TiSiO₄ (No. 65), +1.6% biaxial strain in (010), no Poisson relaxation by PET-OMat-S (machine-learned potential) => strain energy 10.60 meV per atom, mean in-plane stress (negative in compression) 10.88 GPa
Co3PtNi3 (R3m), +1% uniaxial strain along [0001] by PBEsol => ⟨ε⊥⟩ -0.208 %
rutile GeO₂ (No. 136), uniaxially strained by +2% along [001] by PET-OMat-S+D3(BJ) (machine-learned potential) (remark: without LO-TO splitting) => highest optical phonon frequency at Γ 794 1/cm [observed: unstrained GeO2 (rutile-type, P42/mnm): highest zone-centre phonon 873 cm⁻¹ (300 K, micro-Raman spectroscopy)]
ThIrCd (No. 189) by MACE-MPA-0 (machine-learned potential) (remark: without LO-TO splitting) => highest optical phonon frequency at Γ 165 1/cm
Nb (Im-3m) by GFN1-xTB (tight binding) => incompressibility 99 GPa [observed: bulk modulus 170.3 GPa (bcc, polycrystal, 298 K)]
FeI₂, 2D slab, +1% uniaxial strain along the shortest lattice vector by SevenNet-l3i5 (machine-learned potential) => strain energy 0.355 meV per atom, uniaxial stress (tension positive) -0.251 N/m
Bi₃SbSe₆, 2D slab, uniaxial strain εyy = +2%, y in-plane and ⊥ shortest lattice vector by LDA => calculated VBM–CBM gap 0.50 eV
Ga₂Al₃As₅ (No. 119), pressurized to 6 GPa by PBE (remark: doubtful) => average electron effective mass 0.34 mₑ
Y₃TiO₆ (No. 189) by SevenNet-l3i5 (machine-learned potential) => enthalpy of formation -3.23 eV per atom
ZnBi (No. 61), +1.6% (001) biaxial strain by SevenNet-l3i5 (machine-learned potential) => strain energy 1.695 meV per atom, mean in-plane stress (negative in compression) 0.587 GPa
ScGe2SbS5 (P3m1) by LDA => mh* (harmonic average over directions) 1.353 mₑ
NaLi₂H₃ (No. 164), uniaxially strained by +2% along [112̄0] by GLLB-SC => calculated VBM–CBM gap 7.44 eV
δ-WN (No. 187), +3% biaxial strain in (0001), no Poisson relaxation by PBE => ⟨vF⟩ 6.564 10⁵ m/s, strain energy 42.17 meV per atom, mean in-plane stress (negative in compression) 21.41 GPa
InSe (No. 186) by PBEsol => cell volume per atom 30.8 Å³ per atom
HfWO₅ (No. 107), pressurized to 2.5 GPa by PBE => calculated minimum direct band gap 1.593 eV
Ga8Se7S (P3m1) by LDA => calculated VBM–CBM gap 0.74 eV
AlNbO₄ (No. 65), uniaxially strained by +2% along [001] by PBE => calculated VBM–CBM gap 1.57 eV
TiO₂ (No. 20) by rigid-ion Morse (force field) => cell volume per atom 23.3 Å³ per atom [observed: TiO2 (P42/mnm): volume 10.41 Å³/atom (diffraction)]
WZrS₃Se (No. 156) by PET-OMAD-S (machine-learned potential) (remark: doubtful: it includes the strain energy of another functional's geometry) => enthalpy of formation -0.96 eV per atom
YInGa₂O₆ (No. 164), +1.5% (0001) biaxial strain by PBEsol => unit cell dimension a 3.466 Å, cell length c 11.62 Å, mass density 6.033 g/cm³, avg. NN distance rNN 1.990 Å, minimum distance from Ga to its nearest neighbors 1.897 Å, longest Ga–X distance (X = first-shell neighbor) 2.001 Å
PbSi₂C₃ (No. 186), +1.5% (112̄0) biaxial strain by PBEsol => unit cell dimension a 3.308 Å, cell length c 16.63 Å, mass density 6.380 g/cm³, avg. NN distance rNN 1.943 Å, minimum distance from Si to its nearest neighbors 1.855 Å, longest Si–X distance (X = first-shell neighbor) 2.014 Å
TiV3O8 (Cmmm) by PW91 (remark: doubtful: it includes the strain energy of another functional's geometry) => total-energy difference E − E(ordered Immm) -1.205 meV per atom
SnSi₃C₂Ge₂ (No. 25) by PBEsol => unit cell dimension a 3.778 Å, b-axis lattice constant 6.453 Å, cell length c 5.346 Å, mass density 4.743 g/cm³, avg. NN distance rNN 2.077 Å, minimum distance from C to its nearest neighbors 1.902 Å
NaNbO₃ (No. 160) by GW (G0W0@PBE) => calculated minimum direct band gap 5.020 eV [observed: NaNbO3 (Pbcm): smallest direct gap 4.45 eV (295 K, spectroscopic ellipsometry)]
Cs₂NaLaCl₆ (No. 123), pressurized to 6 GPa by PBEsol (remark: doubtful) => mh* (harmonic average over directions) 3.437 mₑ
Ga4AlN5 (R3m) by optB88-vdW => enthalpy of formation -0.83 eV per atom
RbO₃Br (No. 160), same cell size and shape as CsO₃Br by PBE => lowest optical phonon frequency at Γ (imaginary shown as negative) 46.90 1/cm
TiTaAlC (No. 187), pressurized to 8 GPa by PBEsol => density of states N(E) averaged over approximately EF ± 0.2 eV 0.323 states/eV per atom
PtPd₂NiSi₄ (No. 6) by PET-OMat-S (machine-learned potential) (remark: without LO-TO splitting) => highest optical phonon frequency at Γ 404 1/cm
w-AlN, same cell size and shape as GaN by HSEsol => calculated minimum direct band gap 4.796 eV [observed: unstrained AlN (wurtzite, P63mc): band gap 6.2 eV (298 K)]
CSi₂O₆ (No. 5) by HSE06 => calculated minimum direct band gap 8.425 eV
CaLa₂FeO₆ (No. 148) by rSCAN => total magnetic moment per atom 0.40 μ_B/atom